Simulation summary

P substituting for O (P_O) in wurtzite BeO [P6_3mc] (1 of 36 replaced) was studied in r2SCAN+D3(BJ), where its total magnetic moment per cell equals 1 Bohr magnetons and its largest local magnetic moment (spin contribution) equals 0.340 Bohr magnetons.
Within GGA-PBEsol, Ba3Fe2SnO9 [P-3m1] is found to have a single-crystal elastic constant C44 of 83.84 GPa, a maximum zone-centre phonon frequency ω_max of the modelled cell of 679.2 cm^-1, a largest local magnetic moment (spin contribution) of 3.074 Bohr magnetons, a Poisson's ratio (Voigt–Reuss–Hill average) of 0.253, a polycrystalline P-wave velocity of 6.315 km s⁻¹ and a polycrystalline transverse sound velocity of 3.630 km s⁻¹.
Ra2CdBi2 [C2/c] was studied in r²SCAN, where its a-axis lattice constant equals 10.69 angstrom, its lattice parameter b equals 15.04 angstrom and its c lattice constant equals 7.449 angstrom.
A (001) slab of SrZrO3 [C2/c] (11.1 Å slab) was studied in rVV10 (remark: doubtful: it includes the strain energy of another functional's geometry), where its surface formation energy equals 1.11 J m⁻².
A (100) slab of Bi2Se2Te [Immm] (10.6 Å slab) was studied in HSE, where its E_vac − E_VBM equals 5.31 eV.
A sheet of Zr4SnSe10 was studied in HSE, where its electron affinity (EA) equals 5.26 eV.
Ca3Al2O6 [I4/mmm] was studied in r²SCAN, where its volume equals 11.5 Å^3/atom. In experiments on Ca3Al2O6 (Pm-3m), the volume is 13.43 Å³/atom (diffraction).
The (010) surface of Y2PdGe [Amm2] (5.8 Å film) was studied in HSE12 (remark: doubtful: it includes the strain energy of another functional's geometry), where its surface formation energy equals 1.51 J m⁻².
A neutral vacant Cs site (Va_Cs) in CsHF [C2/m] (24-atom simulation cell) was studied in PBE0, where its theoretical maximum gap around the Fermi energy equals 3.434 eV, its theoretical E_gap (HOMO-LUMO) equals 3.061 eV, its total magnetic moment per cell equals 1 Bohr magnetons and its largest local magnetic moment (spin contribution) equals 0.088 Bohr magnetons.
Within r2SCAN+SOC, a sheet of W2S3Te [C2/m] (1 layer) is found to have a harmonic mean of the directional hole effective masses of 0.387 mₑ.
Within HSE, Cd3Sn3WO12 [R3] is found to have a theoretical maximum gap around the Fermi energy of 3.062 eV and a theoretical E_gap (HOMO-LUMO) of 3.062 eV.
The (110) surface of wolframite-type MgMoO4 [P2/c] (7.2 Å film) was studied in HSE, where its E_vac − E_VBM equals 8.71 eV.
Within HISS, MnCo4 [I4/m] is found to have a near-Fermi-level density of states (DOS, window half-width ≈ 0.2 eV) of 0.319 states/eV per atom, a spin polarization ratio near the Fermi energy of -38.37 % and a largest local magnetic moment (spin contribution) of 3.990 Bohr magnetons.
Within DFT-LDA, a (100) slab of Sr2Ni3 [Immm] (6.3 Å slab) is found to have a near-Fermi-level density of states (DOS, window half-width ≈ 0.2 eV) of 1.233 states/eV per atom.
A (10-10) slab of AuNiBi2 [P-3m1] (3.8 Å slab) was studied in vdW-DF3-opt1, where its near-Fermi-level density of states (DOS, window half-width ≈ 0.2 eV) equals 0.267 states/eV per atom.
C substituting for N (C_N) in Sr4N2BrI [R-3m] (1 of 8 replaced) was studied in HSEsol (remark: doubtful: differences from other cells or methods may come from unequal k-meshes, smearings or other settings), where its largest local magnetic moment (spin contribution) equals 0.648 Bohr magnetons.
Within GGA-PBEsol, Ti substituting for La in LaCO [C2/m] (1 in 8) is found to have a theoretical maximum gap around the Fermi energy of 2.274 eV and a theoretical E_gap (HOMO-LUMO) of 0.000 eV.
The (100) surface of SrRh2Sn2 [P4/nmm] (9.0 Å film) was studied in r²SCAN, where its surface formation energy equals 1.02 J m⁻².
Within r²SCAN, a (010) slab of HfNb2MoC4 [C2/m] (6.3 Å slab) is found to have a workfunction of 3.86 eV.
N substituting for O (4-fold site) in NaBiZr2O6 [R3] (1 in 18) was studied in MACE-MPA-0 (machine-learned potential), where its substitution energy E_sub equals 4.79 eV.
Neutral H at an interstitial site (H_i) in Tl2HgSiSe4 [I-42m] (32-atom cell, μi = μi(pure element)) was studied in BEEF-vdW (remark: doubtful: it includes the strain energy of another functional's geometry), where its formation energy E_f equals 1.32 eV.
Within rMS-RPBEl, a sheet of Ni5AsTe2 [I4/mmm] (2 layers) is found to have a theoretical bandgap energy of 0.00 eV.
Within HSE, the (10-10) surface of CaCu2Si [P63/mmc] (3.5 Å film) (remark: doubtful) is found to have a near-Fermi-level density of states (DOS, window half-width ≈ 0.2 eV) of 0.263 states/eV per atom.
Within vdW-DF3-opt2, a (11-20) slab of LaYCu2O4 [P-3m1] (5.5 Å slab) is found to have an E_vac − E_VBM of 3.75 eV.